When monoclinic Bi2Na3 (C2/c) is calculated with SevenNet-l3i5 (machine-learned potential), the volume is 31.7 Å3/atom.
We ran r2SCAN+D4 on tetragonal Cu3Te2 (P4mm) (ε_biax = +4.5% in the (001) plane) and found that its calculated bandgap is 0.00 eV.
When hexagonal Co2GeSiTi2 (P-6) (+3% [0001] uniaxial strain) is calculated with WC, the average DOS within approximately ±0.4 eV of the Fermi level is 0.737 states/eV per atom.
When monoclinic CoAl (cobalt monoaluminide) (Cm) is calculated with DFT-PBEsol, the magnetization M is 0.16 μ_B/atom.
We ran PET-MAD-S 1.6 (machine-learned potential) on orthorhombic Ba2Sb2Zn (Ibam) (ε_biax = -0.5% in the (001) plane) and found that its volume is 35.5 Å3/atom. In the lab, unstrained Ba2Sb2Zn (Ibam) shows a volume of 35.37 Å³/atom (200 K, diffraction).
When rock-salt lead monotelluride (under uniaxial strain of +1.5% in the [001] direction, other dimensions fixed) is calculated with DFT-PBE, the calculated bandgap is 0.82 eV. In the lab, unstrained PbTe (rock salt, Fm-3m) shows a band gap of 0.19 eV (4 K, earlier experiment).
We ran rev-vdW-DF2 on trigonal AlN2Sc (P3m1) (+1.5% [0001] uniaxial strain) and found that its calculated direct band gap is 3.043 eV.
We ran DFT-PBE on monoclinic C2Fe3Ni3 (C2) and found that its calculated bandgap is 0.00 eV.